How well do first-principles methods describe C8H6Br2CdN4 (Cmcm)?

Volume. Experiment gives 13.17 Å³/atom (223 K, diffraction). Calculations give 12.89 Å³/atom with r2SCAN+rVV10.